crystal; space group; system; method; remark; result; expt.
TiIr2PtSi4; Pm; -1% axial strain in the [010] direction; PBEsol; -; volume 14.9 Å³/atom; -
In4Se3S; P3m1; -; PET-OMat-S+D3(BJ) (machine-learned potential); -; "elastic constant C44 8.21 GPa; Poisson's ratio (Hill average) 0.284"; -
AlGa5Se6; -; 2D sheet, in-plane strain: +0.75%, biaxial; HSE06@PBE; doubtful; electron affinity 3.67 eV; -
Cs3MnZn2F9; P6_3/mmc; -; PBE+U; -; volume 17.0 Å³/atom; -
In3AlBi4; P3m1; -; RPBE; -; bulk modulus 29 GPa; -
palladium thiophosphate; P-3m1; +3% strain along [1-100], no Poisson relaxation; PBE+D3(BJ); -; "lowest optical phonon at the zone centre (negative if imaginary) 76.28 cm⁻¹; mean electronic relative permittivity 6.975; long-wavelength refractive index (mean over directions) 2.641"; -
δ-niobium(III) nitride; -; -; PBE; -; "mean Fermi velocity 8.935 10⁵ m/s; shear modulus (Hill average) 122.6 GPa; Young's modulus (Hill average) 324.6 GPa; elastic constant C11 636.5 GPa; elastic constant C12 141.4 GPa; elastic constant C44 73.42 GPa"; shear modulus 165 GPa (Voigt average of elastic constants measured by neutron scattering), Young's modulus 400 GPa (sound velocity), C11 608 GPa (295 K, neutron scattering), C12 134 GPa (295 K, neutron scattering), C44 117 GPa (295 K, neutron scattering)
TaVS5; I4mm; -; PET-MAD-S 1.6 (machine-learned potential); without LO-TO splitting; highest zone-center phonon frequency 464 cm-1; -
PbCd5S3Se3; Cm; -; r²SCAN; -; formation energy -0.70 eV/atom; -
BaPbZr2O6; Pmm2; -; PW91; -; computed smallest direct gap 3.468 eV; -
EuCo4Ni6Si2; P4/nmm; -; PBE+U; -; "lattice constant a 8.262 Å; lattice constant c 4.666 Å"; -
In3GaP4; Amm2; -1.5% biaxial strain in the (001) plane; HSE06@PBE; -; computed smallest direct gap 1.358 eV; In0.75Ga0.25P (P63mc): band gap 1.6 eV (nanostructure, 10 K, photoluminescence assigned to band-to-band emission)
Bi2TaSe3; P3m1; -; PBE; doubtful: it includes the strain energy of another functional's geometry; formation energy -0.22 eV/atom; -
gallium monotelluride; -; 2D sheet; PBEsol; -; ionization energy 5.34 eV; -
YNbSe4; P-6m2; -; PBE+D3(BJ); -; density of states within about 0.2 eV of the Fermi level 1.140 states/eV per atom; -
W4MoN5; Amm2; -1% axial strain in the [010] direction; PBE; -; "lattice constant a 2.910 Å; lattice constant b 2.842 Å; lattice constant c 24.88 Å; density 14.55 g/cm³; mean distance to the nearest neighbour 2.191 Å; shortest distance from Mo to its first shell of neighbours 2.200 Å"; -
MoGeSi; I4mm; biaxially strained by +1.5% in the (001) plane; LDA; doubtful; density of states within about 0.2 eV of the Fermi level 0.111 states/eV per atom; -
Li2MgZrO4; I-4m2; +1.6% uniaxial strain along [001]; r²SCAN; -; "lattice constant a 4.198 Å; lattice constant c 9.098 Å; density 4.007 g/cm³; mean distance to the nearest neighbour 2.095 Å; shortest distance from Li to its first shell of neighbours 2.103 Å; longest distance from Li to its first shell of neighbours 2.413 Å"; -
delta-WN; P-6m2; -; PBE; -; lowest optical phonon at the zone centre (negative if imaginary) 451.7 cm⁻¹; -
Y2HfZrO7; Cm; -; r²SCAN; -; mean electron effective mass 0.81 m_e; -
MoNbCN; R3m; pressure: 3 GPa; PBE; -; change in volume -1.054 %; -
LiCrF3; P2_13; -; MACE-MPA-0 (machine-learned potential); without LO-TO splitting; highest zone-center phonon frequency 409 cm-1; -
W4Se7S; Cm; under +0.75% shear between [001] and [010]; PBE+D3(BJ); -; "mean distance to the nearest neighbour 2.502 Å; shortest distance from Se to its first shell of neighbours 2.530 Å; longest distance from Se to its first shell of neighbours 2.543 Å"; -
In2Sb2Se3Te3; -; sheet; PBEsol; -; computed band gap 0.00 eV; -